Simulation summary

compound  symmetry  case  functional  result  experimental value
Zn2GeO4  R-3  -  DFT-r2SCAN  average volume per atom 13.3 Å^3/atom  volume 13.41 Å³/atom (diffraction)
WCuGe24Si32P6  P1  -  DFT-r2SCAN  max. atomic moment 0.24 Bohr magnetons; magnetisation μ0M 0.00 T; energy of the lowest non-ferromagnetic order relative to the ferromagnetic state -7 meV per magnetic atom  -
cesium vanadium nitride (CsVN2)  Fd-3m  -  DFT-HSE06  computed minimum direct band gap 1.28 eV; computed E_gap with SO coupling 1.25 eV  -
Li4Ni3V2Sb3O16  Cm  -  r2SCAN+U  bulk elastic modulus 122 GPa  -
neodymium rhodium germanide (Nd2RhGe3)  Pmm2  -  DFT-r2SCAN  mass density 7.68 g/cm³; E_hull (compound itself excluded from the hull) 59 meV atom⁻¹; density of states at the Fermi level 0.41 per eV per atom  -
Zn4TeSe2S(102) surface  I-4  -  HSE06, as a correction to r2SCAN+rVV10  HSE06 ionization potential of the most stable surface 6.12 eV; depth of the HSE06 conduction band minimum below the vacuum level 3.69 eV  -
Mo4Cr  I4/m  -  DFT-r2SCAN  enthalpy of formation 0.10 eV per atom  -
Ti-Pt-Au compound Ti6PtAu  Pm-3  -  DFT-r2SCAN  shear modulus G 74 GPa; elastic modulus 191 GPa  -
Sc-Au-Sn compound Sc2Au2Sn  P4/mbm  (211) face  r2SCAN+rVV10  vacuum work function 4.08 eV  -
calcium aluminum fluoride (Ca2AlF7)  Pnma  -  DFT-HSE06  computed band gap 9.67 eV  -
Nb-W compound Nb11W5  Pm-3m  (110) face  DFT-r2SCAN  r2SCAN-calculated fluorine adsorption energy ΔE_F -2.265 eV  -
Ba(N3)Cl  P21/m  -  DFT-HSE06  average volume per atom 19.7 Å^3/atom  -
Mg5Pd3  I4/mcm  (211) surface  r2SCAN+rVV10  surface energy γ 1.18 J m-2  -
Gd-Hg-Sn compound GdHg2Sn  Fm-3m  -  DFT-r2SCAN  magnetic moment 0.00 μB per atom  -
hafnium titanium silicide (Hf2TiSi2)  P4/mbm  (001) face  DFT-r2SCAN  adsorption energy of intact H2O (r²SCAN) -1.08 eV  -
orthorhombic LaScO3  Pnma  (010) surface, against: InP  HSE06, as a correction to r2SCAN+rVV10  HSE06-calculated ionization energy (IE) 5.23 eV; depth of the HSE06 conduction band minimum below the vacuum level -0.63 eV  -